compound	symmetry	system	lab value	functional	V/N [Å³ per atom]
InAl2AsBi2	P3m1	-	-	r2SCAN	30.9
ZrNb2Mo	Cmmm	-	-	r2SCAN	18.5
ZrSeTe	P3m1	-	-	rVV10	28.8
Li2TiF6	P-31m	-	Li2TiF6 (P42/mnm): volume 10.64 Å³/atom (diffraction)	WC	10.2
ordered Cd0.6Hg0.4Se	R3m	-	-	PBEsol	28.4
TiTaRuAl	Pmmm	-	-	HISS	15.2
CsKPdGe2	P-6m2	(10-10) in-plane biaxial strain of -1%	-	SOGGA	40.2
YTlGeBr6	P312	-	-	PBEsol	34.7